First-principles data

## As1 Ba2 Sb1 Zn1 [Cmc21]
HSE06 results
50th-percentile optical transition energy: 3.213 eV

## Br2 Cl4 Pt1 Tl2 [I4/mmm], (101) surface, 11.4 Å film
HISS results
theoretical band gap Eg: 3.18 eV

## Hf1 N4 Ti1 V2 [R3m], (11-20) surface, 6.0 Å film
PBEsol results
WF: 3.49 eV

## In4Al2N5As [Cm], Ga substituting for Al (4-fold site), 1 in 6
r²SCAN+SOC results
DOS within ~0.4 eV of EF: 0.062 states/eV per atom

## Al1 Cu2 In1 S2 Se2 [C2], (100) surface, 8.3 Å film
MACE-MPA-0 (machine-learned potential) results
surface energy γ: 0.78 J m⁻²

## V4AuSiC2 [P-6m2], neutral Si-on-Au antisite, 32-atom cell
r²SCAN+SOC results
DOS within ~0.4 eV of EF: 0.696 states/eV per atom

## I1 Mg1 O6 Tl1 [P312], neutral Mg_i, 27-atom cell, from the pure elements
HSE06 results
remark: doubtful: it includes the strain energy of another functional's geometry
energy of formation: -2.38 eV

## Mo1 V3 W3 [P-1], Re_Mo, 1 in 4
HSE06 results
DOS within ~0.4 eV of EF: 0.564 states/eV per atom

## Pb3 S4 Sn1 [Pm], neutral V_S (site 4 of 4), 32-atom cell, from the pure elements
PET-MAD-S 1.6 (machine-learned potential) results
remark: doubtful: it includes the strain energy of another functional's geometry
energy of formation: 2.52 eV

## Au3Cu [Pm-3m], Ge substituting for Cu, 1 in 8
r²SCAN results
DOS within ~0.4 eV of EF: 0.309 states/eV per atom

## La1 O6 Y3 [R3], neutral V_La, 70-atom cell
r²SCAN+rVV10 results
total spin magnetic moment of the cell: 3 μ_B
largest local magnetic moment (spin contribution): 0.615 μ_B

## Ir1 Sr1 Zn2 [R-3m], (11-20) surface, 6.4 Å film
MS-B86bl results
DOS within ~0.2 eV of EF: 0.417 states/eV per atom

## As1 P1 Sr2 Zn1 [Cmc21], (110) surface, 8.2 Å film
r²SCAN+D3(BJ)-ATM results
conduction band minimum below the vacuum level: 1.63 eV

## Ge1 La3 Pt3 [P-1], neutral V_La (15-fold site), 28-atom cell
HSE06 results
DOS within ~0.4 eV of EF: 0.595 states/eV per atom

## Ba1 Cu1 La1 S3 [P21/m], (010) surface, 6.1 Å film
r²SCAN results
surface energy γ: 0.81 J m⁻²

## Ca2 In4 N1 O7 [P1], middle pair
PBEsol results
cell length a: 5.594 angstrom
unit cell dimension b: 6.434 angstrom
c-axis lattice parameter: 10.82 angstrom
shortest N···N pair distance d_min: 3.217 angstrom

## Be1 H1 Sb1 Sr1 [P3m1], (11-20) surface, 16.8 Å film
HSE06 results
theoretical band gap Eg: 1.68 eV

## MnFe5PdNi3 [P4mm], Mo substituting for Fe (site 2 of 5), 20% Mo
HSE06 results
DOS within ~0.4 eV of EF: 0.412 states/eV per atom
spin polarization near EF: -29.86 %
total spin magnetic moment of the cell: 19.16 μ_B
largest local magnetic moment (spin contribution): 3.928 μ_B

## BeCdSn2As4 [I-4], (100) surface, 14.5 Å film
HSE06 results
ionization potential (IP): 5.04 eV

## Fe3Si [P63/mmc]
r²SCAN results
DOS within ~0.2 eV of EF: 0.558 states/eV per atom
spin polarization near EF: -20.95 %
largest local magnetic moment (spin contribution): 2.517 μ_B
observed: Fe3Si (DO3, Fm-3m): ordered moment 2.23 μB (for Fe, D site, 8 nearest Fe neighbours, neutron diffraction)

## Ga2 Ir2 La1 [P4/nmm]
PET-OMAD-S (machine-learned potential) results
stiffness matrix element C44: 13.78 GPa
VRH Poisson's ratio: 0.424
speed of sound (longitudinal, polycrystalline): 3.745 km s⁻¹
aggregate shear-wave velocity VS: 1.362 km s⁻¹
ΘD (elastic): 174.0 K

## Cl6 Ge1 Sc1 Tl1 [P312], (11-20) surface, 6.7 Å film
PBEsol results
conduction band minimum below the vacuum level: 3.63 eV

## Ge1 Sc1 [I41/amd]
PBEsol results
DOS within ~0.2 eV of EF: 0.700 states/eV per atom

## NiPt [P3m1]
LDA results
net spin moment: 0.48 μB per atom
observed: Ni0.5Pt0.5 (alloy, Fm-3m): saturation moment per atom 0.22 μB (average moment per atom)

## Ge1 Pt1 Te1 [Pca21], (010) surface, 18.9 Å film
TM results
WF: 4.92 eV

## Ga1 In3 Te4 [Cmmm]
r²SCAN results
cell length a: 8.666 angstrom
unit cell dimension b: 12.36 angstrom
c-axis lattice parameter: 4.354 angstrom

## CuAlTe2 [I-42d], Re substituting for Cu, 1 in 10
TASK results
total spin magnetic moment of the cell: 2 μ_B
largest local magnetic moment (spin contribution): 1.340 μ_B

## Cd7 S1 Te6 [R3m], neutral V_Te (site 6 of 6), 42-atom cell, from the pure elements
r²SCAN+rVV10 results
energy of formation: 2.74 eV

## As2 La4 Sb1 Te1 [P2/m], Se_Te, 1 in 4
HSE06 results
DOS within ~0.4 eV of EF: 0.254 states/eV per atom

## Hf1 N6 Y5 [C2/m]
PBEsol results
DOS within ~0.4 eV of EF: 0.123 states/eV per atom
Hill shear modulus: 140.6 GPa
VRH Young's modulus: 337.8 GPa
VRH Poisson's ratio: 0.201
speed of sound (longitudinal, polycrystalline): 7.249 km s⁻¹
aggregate shear-wave velocity VS: 4.435 km s⁻¹

## Co6 Mn5 Si1 [Immm], (001) surface, 17.8 Å film
PBEsol results
average distance from each atom to its closest neighbor: 2.389 angstrom
slab thickness d between the centres of the outermost atoms: 15.96 angstrom
shortest interatomic distance: 2.310 angstrom

## Pd4 W1 [R-3m], (10-11) surface, 4.8 Å film
PBEsol results
WF: 4.95 eV